First-principles data

compound, symmetry, system, method, remark, result, measured
Ru2FeSi, Fm-3m, -, r2SCAN, -, theoretical band gap Eg 0.00 eV, -
RbTbO2, R-3m, -, r²SCAN+rVV10, 4f moments left out, magnetization M 0.00 μ_B/atom, -
calcite-type ScBO3, -, -, r2SCAN, -, theoretical direct gap Eg^dir 4.80 eV, -
ordered Ba0.75Sr0.25I2, I4/mmm, -, r2SCAN, -, ΔEf -2.03 eV/atom, -
Cs2LiScCl6, R-3m, -, diffusion Monte Carlo on cohesion (with LDA's fixed nodes), -, DMC cohesive energy 3.92 eV/atom, -
(SeOF3)(PF6), Pnma, -, diffusion Monte Carlo on cohesion (with LDA's fixed nodes), -, DMC cohesive energy 3.28 eV/atom, -
BaAl2O4, P6322, -, DD-RSH-CAM with spin-orbit coupling, -, theoretical band gap Eg 7.81 eV, "BaAl2O4 (P63): optical gap = 6.5 eV (roughly, at 10 K, by ultraviolet excitation spectroscopy, on a powder)"
Ti10Al3Sb3, Fmm2, -, r2SCAN, -, magnetization M 0.00 μ_B/atom, -
V8O, P4_2/mnm, -, HSE06, -, largest site-resolved magnetic moment 1.24 μ_B; volume magnetization μ0M 0.11 T, -
5H-BaVO3, -, -, r2SCAN, -, shear modulus G 65 GPa; Young's modulus 165 GPa, -
Zn5In2Te8, I-4m2, (100) surface, r²SCAN+rVV10, -, surface energy γ 0.40 J/m^2, -
RbScTe2, R-3m, -, r²SCAN+rVV10, -, mass density 4.76 g/cm3; signed distance to the hull of all other phases (positive above) -58 meV/atom; E_coh 3.99 eV/atom, -
Ba9Cu2Zn4O14, C2/m, -, HSE06, -, magnetization M 0.00 μ_B/atom, -
RuPS, P2_13, -, r²SCAN+rVV10, -, mass density 5.93 g/cm3; signed distance to the hull of all other phases (positive above) 317 meV/atom; E_coh 4.92 eV/atom; DOS(EF) 0.87 per eV per atom, "RuPS (arsenopyrite type, P21/c): density = 6.04 g/cm³ (298 K, X-ray density)"
ordered GaSb0.75P0.25, P-43m, -, r²SCAN+rVV10, -, magnetization M 0.00 μ_B/atom, -
CaRh2Ge2, I4/mmm, -, r2SCAN, -, ΔEf -0.87 eV/atom, -
ErIrIn(10-10) slab, P-62m, -, r2SCAN, -, surface energy γ 1.42 J/m^2, -
Tc2Si, P21/m, -, r2SCAN, -, volume 13.6 Å³/atom, -
SrMn2F6, Pnma, -, r²SCAN+U, -, ΔEf -3.38 eV/atom, -
MgSnF6, R-3, -, r2SCAN, -, volume 13.4 Å³/atom, -
LaTh2Si6, I41/amd, -, r2SCAN, -, mass density 6.81 g/cm3; signed distance to the hull of all other phases (positive above) 19 meV/atom; E_coh 5.50 eV/atom; DOS(EF) 0.52 per eV per atom, -
LiNb2O5, Cmcm, -, the RPA on the volume (on r²SCAN's orbitals), -, RPA equilibrium volume 12.49 Å³/atom, -
La3BiO6, R-3, -, r2SCAN, -, first-stage gravimetric O2 release capacity 3.3 %, -
BaPt5Ge2, Immm, -, the RPA on the bulk modulus (on r²SCAN's orbitals), -, random phase approximation (RPA) bulk modulus B 149 GPa, -